Calculated properties

Sr2Mg2Au2Si3Ge (space group C2) by HSE03 -> average DOS within approximately ±0.2 eV of the Fermi level 0.215 states/eV per atom
hexagonal WSi2, uniaxial strain ε = +0.8% along [11-20] by N12 -> strain energy 0.876 meV/atom, applied uniaxial stress (σ > 0 for tension) 2.822 GPa
YTi2Mn3 (space group P4/mmm) by r2SCAN (remark: doubtful) -> ΔE_f -0.08 eV atom⁻¹
GaAl3N4 (space group P-43m, cubic), (001) biaxial strain, ε = +1.5% by vdW-DF2 -> calculated minimum direct band gap 2.986 eV; vs lab value: GaAl3N4 (alloy, P63mc): band gap 5.2 eV (film, doped, 295 K, photoluminescence)
Al2TeSe4 (space group I4/m, tetragonal), -3% strain along [110], no Poisson relaxation by G0W0+BSE (remark: doubtful: the k-mesh, or the interpolation on it, may be too coarse) -> binding energy of the first direct exciton 0.354 eV
GaAsS3Se (space group P1) by SevenNet-l3i5 (machine-learned potential) -> ΔE_f -0.24 eV atom⁻¹
TaW2Mo5 (space group I4/mmm, tetragonal) by PET-OMat-S (machine-learned potential) (remark: without LO-TO splitting) -> ω_max(Γ) 258 cm^-1
Rb3Sc2AlSb3H3 (space group R3, rhombohedral) by HSE06 -> calculated band gap E_g 2.26 eV